Ti7Ni (I4/mmm, #139) by LDA => average DOS within approximately ±0.2 eV of the Fermi level 1.688 states/eV per atom
V3Al (Cmcm, #63) by vdW-DF-cx => average DOS within approximately ±0.2 eV of the Fermi level 0.747 states/eV per atom
A15 V3Pb by WC => average DOS within approximately ±0.2 eV of the Fermi level 1.528 states/eV per atom
Hf2Sc4CuAu (Pmmm, #47), strained +1.5% in shear between [010] and [001] by PBEsol => average DOS within approximately ±0.2 eV of the Fermi level 1.030 states/eV per atom, E_strain 0.898 meV per atom, σ_shear 0.939 GPa
NbSe (niobium monoselenide) (P63/mmc, #194) by r2SCAN => average DOS within approximately ±0.2 eV of the Fermi level 0.743 states/eV per atom, mean Fermi velocity ⟨v_F⟩ 4.941 10⁵ m/s, Hill shear modulus 83.19 GPa, isotropic Young's modulus in the Voigt–Reuss–Hill (VRH) scheme 211.9 GPa, single-crystal elastic constant C11 211.1 GPa, single-crystal elastic constant C12 107.4 GPa
Co2B (dicobalt boride) (I4/mcm, #140), uniaxially strained by -0.5% along [110] by optB86b-vdW => average DOS within approximately ±0.2 eV of the Fermi level 1.056 states/eV per atom, DOS spin polarization near E_F -49.27 %, maximum local spin moment 0.892 μ_B; vs experiment: unstrained Co2B (tetragonal I4/mcm): ordered moment 0.76 μB (for Co, magnetization)
LaLuAsBi (R3m, #160) by r2SCAN => average DOS within approximately ±0.2 eV of the Fermi level 0.122 states/eV per atom
WCo2Zn (P4/mmm, #123) by HSE06 => average DOS within approximately ±0.2 eV of the Fermi level 0.455 states/eV per atom, mean Fermi velocity ⟨v_F⟩ 6.369 10⁵ m/s
Hf4AuGeC2 (P-6m2, #187), under biaxial strain of -3% in the (0001) plane by r²SCAN+SOC => average DOS within approximately ±0.2 eV of the Fermi level 0.449 states/eV per atom, E_strain 30.12 meV per atom, direction-averaged in-plane stress σ_ip (positive for tension) -10.24 GPa
Ir4In3Sn3 (P2/m) by r2SCAN => average DOS within approximately ±0.2 eV of the Fermi level 0.338 states/eV per atom, Hill shear modulus 55.73 GPa, isotropic Young's modulus in the Voigt–Reuss–Hill (VRH) scheme 148.9 GPa, polycrystalline Poisson's ratio ν (Hill average) 0.336, longitudinal wave speed c_L in a polycrystal 4.242 km/s, polycrystalline transverse sound velocity 2.109 km/s
NCl (Fm-3m, #225) by rMGGAC => average DOS within approximately ±0.2 eV of the Fermi level 0.538 states/eV per atom, mean Fermi velocity ⟨v_F⟩ 11.73 10⁵ m/s
Ta8W (I4/mmm) by SCAN => average DOS within approximately ±0.2 eV of the Fermi level 1.202 states/eV per atom